compound, symmetry, case, method, remark, result, measured
Cr1 Fe2 Nb2 Ru1, "C2/m, No. 12", -, DFT (PBEsol), -, "density of states within about 0.4 eV of the Fermi energy 1.232 states/eV per atom; DOS spin polarization near E_F -8.22 %; highest spin moment of any atom 0.703 Bohr magnetons; E_mix (ref. Nb2CrFe3 and Nb2CrRu3, both R-3m) -0.293 meV/atom", -
Ni1 O4 V1 (001), "C2/m, No. 12", film thickness 12.0 Å, r2SCAN+rVV10, -, density of states within about 0.2 eV of the Fermi energy 0.178 states/eV per atom; DOS spin polarization near E_F 86.77 %; highest spin moment of any atom 0.972 Bohr magnetons, -
Fe1 Nb6 Sn2, "P31m, No. 157", "gallium substituting for tin (Ga_Sn), 1-in-6 replacement", AM05, -, density of states within about 0.4 eV of the Fermi energy 0.787 states/eV per atom, -
As6 Ca3 Hf1 Sc2 (010), "C2/m, No. 12", film thickness 17.7 Å, optPBE-vdW, doubtful: it includes the strain energy of another functional's geometry, surface formation energy 0.9 J m-2, -
Ba1 Ga1 Mg1, "P4/nmm, No. 129", "cadmium substituting for gallium (Cd_Ga), 1-in-8 replacement", DFT (PBEsol), -, density of states within about 0.4 eV of the Fermi energy 0.746 states/eV per atom, -
Al2 Ga1 In1 Mg2 O8, "Cm, No. 8", -, DFT (r2SCAN), -, effective mass of electrons 0.32 m_0, -
orthorhombic SiP2, Pnma, "sheet, 1 layer", HSE06+D3(BJ), -, calculated energy gap 2.2 eV, "bulk SiP2 (Pnma): optical gap = 2.06 eV (5.5 K, A-exciton photoluminescence)"
Co1 Ge4 La2 Pt1, "Amm2, No. 38", -, DFT (r2SCAN), -, formation enthalpy -0.8 eV per atom, -
KNaGdTaO5, P4/nmm, "(100) surface, 5.6 Å film", DFT (r2SCAN), -, electron affinity (EA) 1.7 eV, -
In5S8, I-4m2, "Ge substituting for In (4-fold site), 1 in 10", DFT (PBEsol), -, density of states within about 0.4 eV of the Fermi energy 0.569 states/eV per atom, -
Br2 Cl5 Cs8 Se1, "Imma, No. 74", mid pair, HSE12s, -, calculated largest energy gap near the Fermi level 2.564 eV; calculated electronic gap between occupied and empty levels 1.411 eV; net μ_spin per cell 2 Bohr magnetons; highest spin moment of any atom 0.868 Bohr magnetons, -
B2 Ni5 Zr1 (100), "Immm, No. 71", film thickness 5.1 Å, hybrid DFT (HSE06), -, vacuum work function 4.4 eV, -
Ca3Ag8, Im-3m, "Au substituting for Ag (6-fold site), 1 in 32", optB86b-vdW, doubtful: it includes the strain energy of another functional's geometry, substitution energy E_sub -0.6 eV, -
As1 Au1 O4 (100), "I-4, No. 82", film thickness 12.1 Å, DFT (PBEsol), -, VBM depth below vacuum 7.8 eV, -
Be1 S2 Zn1, -, "(010)-oriented film, approximately 12 Å in thickness, {10-10}-oriented with respect to the parent hexagonal axes", DFT (r2SCAN), -, electron affinity (EA) 2.6 eV, -
Mg3Sc4Rh, P4/mmm, "(110) surface, 4.6 Å film", DFT (r2SCAN), doubtful, DOS spin polarization near E_F 1.16 %, -
Hf2 S8 Ta1 Zr1, "C2/m, No. 12", "nanosheet, number of layers: 2", HISS+SOC, -, vacuum work function 5.3 eV, -
Pt3 Sb2, "Ibam, No. 72", -, r2SCAN+D3(BJ), -, average volume per atom 19 Å³/atom, -
As1 O6 Sr2 Y1, "R-3, No. 148", "silicon substituting for arsenic (Si_As), 1-in-4 replacement", MACE-MPA-0 (machine-learned potential), -, substitution energy E_sub -3.0 eV, -
RbTaSBr4, C2, "neutral Br-on-S antisite, 28-atom cell, from the pure elements", rVV10, -, E_f 0.2 eV, -
Al4 Co1 Cu2, "C2/m, No. 12", "silver substituting for copper (Ag_Cu), 1-in-10 replacement", hybrid DFT (HSE06), -, substitution energy E_sub 0.4 eV, -
N4 Ti3 Zr5, "Pmm2, No. 25", "neutral antisite titanium on the zirconium sublattice (Ti_Zr) (site 3 of 4), supercell size: 36 atoms", DFT (PBEsol), -, density of states within about 0.4 eV of the Fermi energy 0.555 states/eV per atom, -
Cd1 Si1 Te4 Tl2, "I-42m, No. 121", -, DFT (PBEsol), -, calculated energy gap 0.4 eV, -
Cu2SnS3, Cc, "Pb substituting for Cu (site 2 of 2), 1 in 12", DFT (LDA), doubtful: it includes the strain energy of another functional's geometry, substitution energy E_sub 1.6 eV, -